Computed values

zinc-blende MnTe, under biaxial strain of -1.5% in the (111) plane | HSE06 | maximum local spin moment 4.516 μB; vs lab value: unstrained MnTe (P63/mmc): ordered moment 4.35 μB (single crystal, for Mn, single-crystal neutron diffraction at 90 K)
Zr2MoSiC4 (space group P3m1) | MACE-MPA-0 (machine-learned potential) | C44 26.08 GPa | Voigt-Reuss-Hill Poisson ratio ν_VRH 0.387 | vL (polycrystal) 6.390 km s⁻¹ | isotropic aggregate VS 2.742 km s⁻¹ | elastic-constant Debye temperature TD 381.3 K